Simulation summary

L12 Ni3Ge by CHGNet 0.3.0 (machine-learned potential) (remark: without LO-TO splitting) → top optical phonon 199 cm-1
NbCo4Al (F-43m), -0.75% uniaxial strain along [001] by MACE-MPA-0 (machine-learned potential) → lowest optical phonon at the zone centre (negative if imaginary) 17.77 cm⁻¹
hexagonal close-packed Al, +2.4% [1-100]/[0001] shear strain by GGA-PBEsol → lowest optical phonon at the zone centre (negative if imaginary) 143.8 cm⁻¹
TaNbAgCl12 (P1, No. 1) by r2SCAN+D3(BJ) → mean distance from Nb to its 6 nearest neighbours 2.375 Å
TiTa2Mn3 (P4/mmm, No. 123) by PET-OMat-S (machine-learned potential) → lowest optical phonon at the zone centre (negative if imaginary) 76.95 cm⁻¹
Au3Ag2 (C2/m, No. 12) by GGA-PBEsol → computed band gap 0.0 eV
Ba3SrIn4N4 (I4mm) by AM05 → density of states within about 0.4 eV of the Fermi level 0.223 states/eV per atom
MgLaCu2 (Fm-3m, No. 225), under biaxial strain of +1.2% in the (111) plane by HSE12s → volume 21 Å³/atom
YTe (P4/nmm, No. 129), same cell size and shape as ScTe by OFR2 → density of states within about 0.2 eV of the Fermi level 0.460 states/eV per atom, mean Fermi velocity 5.591 10⁵ m/s
kesterite Cu2ZnSnSe4 by HSE06 → computed smallest direct gap 0.793 eV; vs experimental value: band gap = 1.0 eV
AuAg (Fd-3m) by r²SCAN → electron-phonon coupling constant λ 0.196, electrons' mean free path at 300 K 30.88 nm
ordered ScHf0.5Zr0.5Ti2Sb2 (Amm2, No. 38) by PET-OMat-S (machine-learned potential) → energy of formation -0.6 eV/atom
PdCu5 (Cmmm, No. 65) by r²SCAN → energy of formation -0.1 eV/atom
ordered Hg0.375Zn0.625S0.625Se0.375 (P3m1, No. 156) by r²SCAN (remark: without LO-TO splitting) → top optical phonon 331 cm-1
KNaSnPbBr6 (R3, No. 146) by GGA-PBEsol → bulk modulus 20 GPa
Cd2MnI2Cl4 (C2/m, No. 12) by MS2 (remark: doubtful: it includes the strain energy of another functional's geometry) → energy of formation -1.0 eV/atom
ordered ZnGa0.5Al0.5 (C2/m, No. 12), under 4 GPa by MACE-MPA-0 (machine-learned potential) → lowest optical phonon at the zone centre (negative if imaginary) 51.63 cm⁻¹
CaCuO2 (Cmmm, No. 65) by PET-OMat-S (machine-learned potential) → volume 12 Å³/atom
HfTaCu (P4/nmm, No. 129) by r²SCAN → energy of formation -0.1 eV/atom
Ba2NaO3 (Immm) by rev-vdW-DF2 → density of states within about 0.4 eV of the Fermi level 1.400 states/eV per atom
ordered ZrPtSTe2.5Se0.5 (Cm, No. 8) by GGA-PBEsol (remark: doubtful: it includes the strain energy of another functional's geometry) → energy of mixing from ZrPtSSe3 and ZrPtSTe3 in the Pm structure 14.88 meV/atom
Mg2Cd3ZnTe6 (C222, No. 21) by r²SCAN → energy of formation -0.7 eV/atom
LiAs3 (C2/m, No. 12) by LDA → density of states within about 0.2 eV of the Fermi level 0.354 states/eV per atom, mean Fermi velocity 7.033 10⁵ m/s
γ-MoC (P-6m2, No. 187), under biaxial strain of -1% in the (0001) plane by PET-OMAD-S (machine-learned potential) → lowest optical phonon at the zone centre (negative if imaginary) 592.4 cm⁻¹
BaRa3Pd2O6 (C2, No. 5) by GGA-PBEsol → energy of formation -1.9 eV/atom
PdNiGe (P4/nmm, No. 129), uniaxially strained by -1% along [001] by rMS-RPBEl → density of states within about 0.2 eV of the Fermi level 0.161 states/eV per atom, energy relative to the unstrained cell 0.759 meV/atom, uniaxial stress, positive in tension -2.111 GPa
tetragonal SrHfO3, under biaxial strain of +3% in the (001) plane by DD-RSH-CAM → computed band gap 6.8 eV; vs experimental value: unstrained SrHfO3 (cubic perovskite, Pm-3m): band gap = 6.1 eV
ordered Sn0.5Ge0.5S0.75Se0.25 (Cm, No. 8), under biaxial strain of -2% in the (001) plane by GGA-PBEsol → lattice constant a 13.03 Å, lattice constant b 3.870 Å, lattice constant c 7.073 Å, density 5.302 g/cm³, mean distance to the nearest neighbour 2.643 Å, shortest distance from Ge to its first shell of neighbours 2.502 Å
CeNI (P4/nmm) by r2SCAN+D3(BJ) → computed band gap 1.4 eV
Ta5Fe (Cmmm, No. 65) by r²SCAN → volume 17 Å³/atom
KAgSiF6 (P312), on the lattice of RbAgSiF6 by r²SCAN → computed smallest direct gap 3.818 eV
V4CN3 (P2/m, No. 10) by MACE-MPA-0 (machine-learned potential) → volume 9 Å³/atom